First-principles data

compound	space group	case	functional	calculated band gap [eV]	experimental value
(110) Ta3Ti surface	Fm-3m, no. 225	7.0 Å film	optB88-vdW	0.0	-
MnAlGe	-	(100) film, about 10 Å thick	PBE+rVV10L	0.0	-
β-NOTa	P2_1/c, no. 14	-	HSE06@PBE	3.3	band gap 2.5 eV (approximate value)
diindium pentatelluride (In2Te5)	I4/m, no. 87	-	HSE06	1.5	-
Ca2O6TiZr	C2/m, no. 12	-	GW (G₀W₀@PBE)	4.4	-
ordered Si0.125Ge0.875	R3, no. 146	-	MS2	0.0	-
CsCl-type SiCo	Pm-3m	(110) surface, 5.9 Å film	PBE	0.0	-
zinc-blende beryllium telluride	-	-	HSE06@PBE	2.6	band gap 2.7 eV (zincblende)
Hf2S2Se4Zr	Cm, no. 8	-	HSE06	1.3	-
ordered GeS0.5Se0.5	P2_1/m, no. 11	-	rev-vdW-DF2	0.9	GeS0.5Se0.5 (alloy, Pnma): band gap 1.38 eV (polarised absorption and photoreflectance)
(100) CdTe3Zn2 surface	I-4m2, no. 119	11.0 Å film	HSE06@PBE	2.3	-
Ni2In3	-	(0001) film, about 10 Å thick, with Al for the outermost In	PBEsol	0.0	-